CdI2-type germanium diiodide (space group P3̄m1), -0.75% biaxial strain in the (0001) plane / DFT-LDA / volume per atom 32.7 Å³/atom [measured: unstrained GeI2 (P-6m2): volume 32.94 Å³/atom (diffraction)]
tetragonal TaNbAu₂ (space group P4/mmm) / PET-OMat-S (machine-learned potential) / volume per atom 17.7 Å³/atom
orthorhombic Ti₃C (space group Cmmm) / optPBE-vdW / volume per atom 14.7 Å³/atom
Ga2Al2PSb3 (space group Amm2) / DFT-LDA / volume per atom 25.9 Å³/atom
cubic Sr₃PbS₄ (space group Pm3̄m) / DFT (PBEsol) / volume per atom 26.4 Å³/atom
KLi2SeCl (space group I4mm) / PET-OMAD-S (machine-learned potential) / volume per atom 22.6 Å³/atom
monoclinic Hf₃Se₄Te₂ (space group C2/m), -3% biaxial strain in the (100) plane / rVV10 / volume per atom 27.3 Å³/atom
rhombohedral CdSnSSe (space group R3̄m) / HSE06 hybrid DFT / volume per atom 23.8 Å³/atom
MgZn5S2Se4 (space group Cm), -1.5% uniaxial strain along [001] / DFT (PBEsol) / volume per atom 21.7 Å³/atom
cubic Ag₇Sn (space group Fm3̄m) / N12 / volume per atom 17.8 Å³/atom
tetragonal ZrAuAg (space group I4mm) / AM05 / volume per atom 18.2 Å³/atom
BAl3Sb4 (space group R3m), at 1 GPa / DFT (PBEsol) / volume per atom 25.9 Å³/atom
rhombohedral FeZnSn₂O₆ (space group R3) / r2SCAN meta-GGA / volume per atom 11.5 Å³/atom
orthorhombic MgY₂Rh₂ (space group Immm), at 1.5 GPa / optPBE-vdW / volume per atom 20.8 Å³/atom
trigonal Na₂RhO₂F (space group P3̄m1) / SOGGA11 / volume per atom 12.1 Å³/atom
monoclinic TlInSe₂O₆F₂ (space group Pm) / PBEsol+D3(BJ) / volume per atom 15.1 Å³/atom
triclinic CdZnSi₂SbP₃ (space group P1) / SevenNet-l3i5 (machine-learned potential) / volume per atom 22.6 Å³/atom
hexagonal K₂Zn₂PAs (space group P6̄m2) / DFT (PBEsol) / volume per atom 24.8 Å³/atom
monoclinic Ag₂In₂Se₃S (space group C2) / PET-OMat-S (machine-learned potential) / volume per atom 28.0 Å³/atom
tetragonal Ca₃SnS₄ (space group P4/mmm) / PET-OMat-S (machine-learned potential) / volume per atom 23.9 Å³/atom
tetragonal KBaSrLa₃Ca₆ (space group I4mm) / r2SCAN meta-GGA / volume per atom 46.5 Å³/atom
trigonal CaZrTeO₆ (space group P312) / PET-MAD-S 1.6 (machine-learned potential) / volume per atom 13.7 Å³/atom
triclinic Hg₂InAlI₄ (space group P1) / DFT-LDA / volume per atom 34.6 Å³/atom
CdGeN2 (space group I-4m2) / PET-OMat-S (machine-learned potential) / volume per atom 21.5 Å³/atom
hexagonal NdCuSi (space group P6₃/mmc) / MACE-MPA-0 (machine-learned potential) / volume per atom 20.4 Å³/atom [measured: volume 20.01 Å³/atom (diffraction)]
tetragonal AgAl (space group I4₁/amd) / DFT (PBEsol) / volume per atom 16.2 Å³/atom [measured: AgAl (R-3m): volume 17.18 Å³/atom (diffraction)]
NiAu5 (space group Cmmm) / DFT (PBEsol) / volume per atom 16.0 Å³/atom
monoclinic Sc₂InY₂N₅ (space group C2/m) / PET-OMAD-S (machine-learned potential) / volume per atom 12.7 Å³/atom
monoclinic Ge₂STeSe₂ (space group Cm) / rVV10 / volume per atom 30.4 Å³/atom
cubic Mg₃HgTe₄ (space group P4̄3m) / B1WC / volume per atom 33.3 Å³/atom
rhombohedral B₂NP (space group R3m) / PET-OMat-S (machine-learned potential) / volume per atom 8.8 Å³/atom
Ga2Al2PAs3 (space group Cm) / r2SCAN+D3(BJ) / volume per atom 21.9 Å³/atom